DFT results

BiSbTe3 (space group R3m); PBE+D3(BJ) (remark: doubtful: the gap is so narrow that the bands may be crossed or inverted); computed Eg (direct) 0.075 eV
WMoSe₄ (space group Pmmn, #59); HSE06@PBE; computed Eg (direct) 1.524 eV [measured: WMoSe4 (alloy, P63/mmc): smallest direct gap = 1.56 eV (optical absorption at room temperature)]